Calculated properties

HSE06 predicts that As$_{2}$Ba$_{3}$In$_{2}$P$_{2}$ (#8) has a ΔH$_{f}$ of -0.9 eV/atom. r2SCAN+SOC gives an Ir atom occupying a Hf lattice site in Co$_{2}$HfSi$_{2}$ (#139) (1 in 5) a DOS near E$_{F}$ (about ±0.4 eV) of 0.502 states/eV per atom. v2-sregTM gives a Br atom occupying a Te lattice site (3-fold site) in δ-Sb$_{2}$Te (1 in 12) a DOS near E$_{F}$ (about ±0.4 eV) of 0.308 states/eV per atom. HSE06+D3 gives a 2D slab of BSe (boron monoselenide) (#42) (3 layers) an energy of cleavage of 0.2 J/m^2. r²SCAN gives ordered Cs₀.₅Rb₀.₅BaAs₀.₅Sb₀.₅ (P4mm) a calculated VBM–CBM gap of 1.1 eV. HSE06 gives a (10-10)-oriented surface of CuMgSb (#186) (3.7 Å film) a work function of 4.5 eV. DD-PBE0 predicts that a Mo atom occupying a Ga lattice site in 3C-gallium phosphide (1 in 16) has a calculated max. energy gap near E$_{F}$ of 0.484 eV, a calculated electronic gap between occupied and empty levels of 0.000 eV, a total spin moment per cell of 1 μB and a largest atomic spin magnetic moment of 0.662 μB. In the lab, undoped GaP (F-43m) shows a band gap of 2.26 eV (300 K). SevenNet-0 (machine-learned potential) predicts that the neutral U vacancy in UOSe (uranium oxyselenide) (#129) (24-atom cell, from the pure elements) has an E$_{f}$ of 4.0 eV.